First-principles data

| formula | symmetry | theory | remark | result | observed |
|---|---|---|---|---|---|
| Ba2Ga2O7Si | P21, No. 4 | r2SCAN meta-GGA | - | calculated minimum direct band gap 4.00 eV | - |
| C8H6F8N4O8 | P21/c | HSE06 hybrid DFT | - | calculated minimum direct band gap 5.78 eV; calculated E_gap with SO coupling 5.74 eV | - |
| C5HBrClN3S | P21/c, No. 14 | HSE06 hybrid DFT | - | calculated minimum direct band gap 2.83 eV; calculated E_gap with SO coupling 2.83 eV | - |
| CeCsMnTe3 | Cmcm, No. 63 | HSE06 hybrid DFT | - | calculated minimum direct band gap 2.47 eV | - |
| perovskite CdO3Sn | - | HSE06 hybrid DFT | - | calculated minimum direct band gap 2.57 eV; calculated E_gap with SO coupling 2.57 eV; calculated direct gap Eg,dir with spin-orbit coupling included 2.57 eV | band gap = 3.0 eV (powder) |
| Cs2NaAlH6 | R-3m | HSE06 hybrid DFT | - | calculated minimum direct band gap 3.73 eV; calculated E_gap with SO coupling 3.56 eV | - |
| GaHgSbTe | R3m, No. 160 | GW (G₀W₀@HSE06) | - | calculated minimum direct band gap 0.33 eV; Z(VBM) 0.75; quasiparticle renormalization factor Z at the CBM 0.76 | - |
| Ba4O10Ti3 | I4/mmm, No. 139 | GW (G₀W₀@r2SCAN) | - | calculated minimum direct band gap 3.62 eV; Z(VBM) 0.73; quasiparticle renormalization factor Z at the CBM 0.74; calculated E_gap with SO coupling 3.43 eV; calculated direct gap Eg,dir with spin-orbit coupling included 3.57 eV | - |
| C4HN7O3 | P21/c, No. 14 | HSE06 hybrid DFT | - | calculated minimum direct band gap 3.41 eV; calculated E_gap with SO coupling 3.25 eV | - |
| Cl16Hg3Tl10 | I4/m, No. 87 | HSE06 hybrid DFT | - | calculated minimum direct band gap 3.34 eV; calculated E_gap with SO coupling 3.26 eV; calculated direct gap Eg,dir with spin-orbit coupling included 3.28 eV | - |
| CuErSrTe3 | Cmcm, No. 63 | HSE06 hybrid DFT | 4f levels left out | calculated minimum direct band gap 1.49 eV; calculated E_gap with SO coupling 0.99 eV; calculated direct gap Eg,dir with spin-orbit coupling included 1.30 eV | - |
| Br6LaSrTl | P-31c, No. 163 | HSE06 hybrid DFT | - | calculated minimum direct band gap 4.76 eV; calculated E_gap with SO coupling 4.36 eV; calculated direct gap Eg,dir with spin-orbit coupling included 4.40 eV | - |